Computed values

[PBEsol] In3BP4 (space group P-43m): cell volume per atom = 21.2 Å3/atom
[PBEsol] magnesium manganese oxide Mg3MnO4 (space group Pm-3m), (001) in-plane biaxial strain of -1%: cell volume per atom = 9.6 Å3/atom
[MACE-MPA-0 (machine-learned potential)] CdIn4As4S (space group R3m): cell volume per atom = 29.1 Å3/atom
[SevenNet-l3i5 (machine-learned potential)] molybdenum phosphide MoP (space group P6_3/mmc): cell volume per atom = 14.5 Å3/atom [experiment: MoP (P-6m2): volume 14.35 Å³/atom (diffraction)]
[PBE+U] lithium iron hafnium fluoride Li2FeHfF8 (space group I-4): cell volume per atom = 11.0 Å3/atom
[PET-OMAD-S (machine-learned potential)] titanium palladium germanide TiPdGe (space group P4/nmm): cell volume per atom = 15.4 Å3/atom [experiment: TiPdGe (P-62m): volume 15.52 Å³/atom (293 K, diffraction)]
[PET-MAD-S 1.6 (machine-learned potential)] Pd4GeSi (space group P-6m2), at 1.5 GPa: cell volume per atom = 14.3 Å3/atom
[PBE] tin oxide Sn4O5 (space group I4/m): cell volume per atom = 16.7 Å3/atom
[PET-OMAD-S (machine-learned potential)] gallium aluminum nitride Ga5AlN6 (space group P3m1), (0001) in-plane biaxial strain of +2.4%: cell volume per atom = 11.6 Å3/atom
[MACE-MPA-0 (machine-learned potential)] hafnium zirconium oxide Hf3ZrO8 (space group Amm2), ε_[001] = +1%, uniaxial: cell volume per atom = 11.5 Å3/atom
[MACE-MPA-0 (machine-learned potential)] nickel aluminum antimonide Ni2AlSb (space group P4mm), (100) in-plane biaxial strain of +1.5%: cell volume per atom = 15.1 Å3/atom
[PET-OMat-S (machine-learned potential)] SnSi2O6 (space group C2): cell volume per atom = 14.9 Å3/atom